DFT results

| crystal | symmetry | case | theory | remark | result | observed |
|---|---|---|---|---|---|---|
| SnGe₂S₆ | C2 | - | r2SCAN | - | electron effective mass 0.47 m0 | - |
| Se | P3121 | Bi substituting for Se, under -2.25% of biaxial strain in the (0001) plane, 1 in 27 | PBEsol | - | calculated gap between the highest occupied and lowest unoccupied levels 0.000 eV | - |
| Ag3Sb | Pmmn | (100) surface, 4.8 Å film | PBE | doubtful: it includes the strain energy of another functional's geometry | surface formation energy 0.42 J/m2 | - |
| AlN | F-43m | (110) surface, 9.3 Å film | HSE06@PBE | - | calculated minimum direct energy gap 4.113 eV | AlN (F-43m): smallest direct gap 5.93 eV (film, spectroscopic ellipsometry) |
| Ti₃Ag | Pm-3m | (111) slab, 9.3 Å thick film | PBEsol | - | electron work function 4.26 eV | - |
| Mg₃InPt₄Zn₄ | Pmm2 | - | PBEsol | - | density of states within about 0.4 eV of the Fermi energy 0.300 states/eV per atom; energy of mixing ΔE_mix (reference states: MgPtZn and InPtZn, both in space group Imma) -18.39 meV per atom | - |
| monoclinic InGaO3 | C2/m | (100) surface, 12.7 Å film | PBEsol | - | CBM depth below vacuum 4.96 eV | - |
| Sb₄Se₃Te₃ | Pm | - | r²SCAN+D3(BJ) | - | calculated minimum direct energy gap 0.801 eV | - |
| 4H-ZnS | P6₃mc | (10-10) slab, 6.7 Å thick film | Stillinger-Weber (force field) | - | surface formation energy 1.03 J/m2 | - |
| Al4P3As | Cm | - | PET-MAD-S 1.6 (machine-learned potential) | - | lowest Γ-point phonon frequency excluding acoustic modes (imaginary reported as negative) 94.52 cm-1 | - |
| Ta₂Nb₃WC₆ | C2/m | - | PBEsol | - | calculated band gap 0.00 eV | - |
| α-GeSe | - | - | LAK | - | calculated minimum direct energy gap 1.281 eV | smallest direct gap 1.15 eV (single crystal, room-temperature absorption) |
| Si₂GeC | P-4m2 | - | GFN1-xTB (tight binding) | doubtful: the cell and its end members may not have kept one structure | energy of mixing ΔE_mix (reference states: SiC and SiGe, both in space group F-43m) 196.1 meV per atom | - |
| ScNbCo2Sb2 | R3m | (11-20) surface, 8.3 Å film | LDA | - | surface formation energy 2.06 J/m2 | - |
| FeMoSi₂ | P2₁ | (100) slab, 13.9 Å thick film | r²SCAN+rVV10 | - | total magnetic moment per atom 0.51 μB per atom | - |
| Ni₆GeSi | P4/mmm | aluminum incorporated on the nickel sublattice (next to 8 Ni and 4 Si), Al doping level: 8.33% | PBEsol | - | density of states within about 0.4 eV of the Fermi energy 0.577 states/eV per atom | - |
| FeCoNi | Imm2 | (100) surface, 6.0 Å film | optB88-vdW | - | electron work function 4.70 eV | - |
| In2NP | P3m1 | (11-20) surface, 5.8 Å film | WC | - | calculated band gap 0.65 eV | - |
| Cu2GaAlO4 | C2/m | neutral Al vacancy, under +2.4% of biaxial strain in the (10-10) plane, 32-atom cell, from the pure elements | SevenNet-0+D3(BJ) (machine-learned potential) | - | formation energy 9.41 eV | - |
| Mg₆CdZnO₈ | P2/m | neutral magnesium vacancy (site 4 of 4), 32-atom supercell | PBEsol | - | calculated largest Eg near the Fermi energy 2.612 eV; calculated gap between the highest occupied and lowest unoccupied levels 0.000 eV | - |
| ZrSn₃O₈ | R-3 | - | PET-OMAD-S (machine-learned potential) | - | B0 213 GPa | - |
| wurtzite GaAs | P63mc | (10-10) surface, 10.3 Å film | revPBE+D3(BJ) | - | CBM depth below vacuum 3.65 eV | GaAs (cubic, F-43m): electron affinity 4.07 eV |
| NaScHgCd | P4mm | - | PBE | - | density of states within about 0.4 eV of the Fermi energy 0.705 states/eV per atom | - |
| MnBi | P6₃/mmc | antimony incorporated on the bismuth sublattice, Sb doping level: 12.5% | LDA | - | cell parameter a 4.108 angstrom; c-axis lattice parameter 5.467 angstrom; ⟨d⟩ from the doped site to its 6 NNs 2.655 angstrom; relative change in volume per atom -1.860 % | - |